DFT results

Formula	Symmetry	expt.	Functional	Result
niobium carbide	P6̄m2	NbC (Fm-3m): bulk modulus 320 GPa (298 K, isothermal)	r²SCAN	B_0 277 GPa
AlOs2O6	P21/m	-	r²SCAN	heat of formation -1.46 eV/atom
KNiCoTe₂	I4̄m2	-	r2SCAN+rVV10	heat of formation -0.40 eV/atom
Cs3As7	R3	-	r2SCAN+rVV10	magnetization M 0.00 μ_B/atom
ThAu₂	P6/mmm	-	GGA-PBE	magnetization M 0.00 μ_B/atom
Ag3Sb	Pmmn	volume 19.03 Å³/atom (diffraction)	r²SCAN	average volume per atom 19.5 Å^3/atom
Ni2V2O7	P-1	Ni2V2O7 (P21/c): volume 11.33 Å³/atom (diffraction)	the learned potential PET-OMATPES, at its own relaxed structure and not DFT's	volume V after geometry optimisation with a machine-learned force field 10.53 Å^3/atom; formation energy from a machine learning potential at its own optimized geometries -1.884 eV/atom; ML-potential decomposition energy (negative if stable, all structures relaxed with the same potential) 88 meV per atom
V₂MoO₆	C2/m	-	r²SCAN	calculated density 5.24 g/cm³; formation energy ΔE_cp relative to the most competing phases 5 meV per atom; cohesive energy 6.01 eV/atom; N(E_F) 0.28 per eV per atom
NaCoH₄	Cmcm	-	r²SCAN	heat of formation -0.08 eV/atom
TlW2Cl7	P42/mmc	-	r2SCAN+U+rVV10	maximum altermagnetic splitting ΔE_max 0.38 eV; mean altermagnetic band splitting 0.076 eV; energy of the lowest non-altermagnetic order relative to the lowest altermagnetic order 16.0 meV per magnetic atom
SrFe2TeF4	C2	-	r2SCAN+U	average volume per atom 17.6 Å^3/atom
BaLaAlHfO₆	F4̄3m	-	r²SCAN	calculated band-gap energy 3.91 eV